Calculated properties

Nb6CN2 (space group P-31m); DFT-PBEsol; formation energy -0.91 eV/atom
Ti3PtSe8 (space group P-3m1); HSE06+D3(BJ); formation energy -1.06 eV/atom
In3GaAl2Sb6 (space group Cm); AM05 (remark: doubtful: it includes the strain energy of another functional's geometry); formation energy -0.09 eV/atom
Ag2GaO4 (space group I41/a); MACE-MPA-0 (machine-learned potential); formation energy -0.68 eV/atom
W2Se3Te (space group P-6m2); DFT (LDA) (remark: doubtful: it includes the strain energy of another functional's geometry); formation energy -0.41 eV/atom
FePt3 (space group P4/mmm); r²SCAN-L; formation energy -0.20 eV/atom; vs experiment: FePt3 (Pm-3m): formation enthalpy = -82.6 kJ/mol (give or take 0.024)
K2PtF6 (space group Fm-3m); DFT-PBEsol; formation energy -2.15 eV/atom; vs experiment: K2PtF6 (P-3m1): formation enthalpy = -2055 kJ/mol (at 298 K, by solution calorimetry)
TaNbZn2 (space group P4/mmm); DFT-PBEsol; formation energy -0.05 eV/atom
HgZn3Se2Te2 (space group P3m1); r²SCAN+rVV10 (remark: doubtful: it includes the strain energy of another functional's geometry); formation energy -0.50 eV/atom
CGe5Si2 (space group P3m1); PET-OMat-S (machine-learned potential); formation energy 0.32 eV/atom
NbWMo2Si8 (space group Pmmm); DFT-HSE06; formation energy -0.49 eV/atom
HfTiMoCu (space group F-43m); DFT-r2SCAN; formation energy -0.09 eV/atom
TaNi3 (space group P63/mmc); DFT-r2SCAN; formation energy -0.32 eV/atom
BaBi2B2O7 (space group R32); RPA@r²SCAN (remark: doubtful: it includes the strain energy of another functional's geometry); formation energy -2.17 eV/atom
PbAs2Te4 (space group R-3m); r²SCAN+rVV10; formation energy -0.10 eV/atom
ScAgPtZn (space group F-43m); PET-OMat-S (machine-learned potential); formation energy -0.61 eV/atom
YAg5As (space group P4/mmm); DFT-r2SCAN; formation energy 0.02 eV/atom
CsKAgSb (space group P21/m); BEEF-vdW; formation energy -0.42 eV/atom
Rb2HgGeSe4 (space group I-4); r²SCAN+D3(BJ) (remark: doubtful: it includes the strain energy of another functional's geometry); formation energy -0.82 eV/atom
In4S4TeSe (space group Imm2); SOGGA (remark: doubtful: it includes the strain energy of another functional's geometry); formation energy -0.45 eV/atom
InGaPAs (space group Pmm2); PET-MAD-S 1.6 (machine-learned potential); formation energy -0.40 eV/atom
VCuAl2 (space group P4/mmm); DFT-PBEsol; formation energy -0.26 eV/atom
BaAuZn2 (space group R3m); PET-OMAD-S (machine-learned potential); formation energy -0.36 eV/atom
ZrCu2Zn (space group Fm-3m); RPA@r²SCAN; formation energy -0.24 eV/atom
CuAgSb (space group P4/nmm); r²SCAN-L (remark: doubtful: it includes the strain energy of another functional's geometry); formation energy 0.12 eV/atom
icosahedral boron arsenide (B6As); DFT-r2SCAN; formation energy -0.21 eV/atom
TiW3S5Te3 (space group P3m1); r²SCAN+D3(BJ); formation energy -0.72 eV/atom
TaPt2 (space group Cmcm); SOGGA; formation energy -0.75 eV/atom
Cs2LiBiCl6 (space group Fm-3m); PET-OMat-S (machine-learned potential); formation energy -1.78 eV/atom
KBaAs (space group P63/mmc); WC; formation energy -0.79 eV/atom
Ca3W2As6 (space group I4/mmm); DFT-PBEsol; formation energy -0.39 eV/atom
PbGe5 (space group P63mc); PET-OMAD-S (machine-learned potential); formation energy 0.14 eV/atom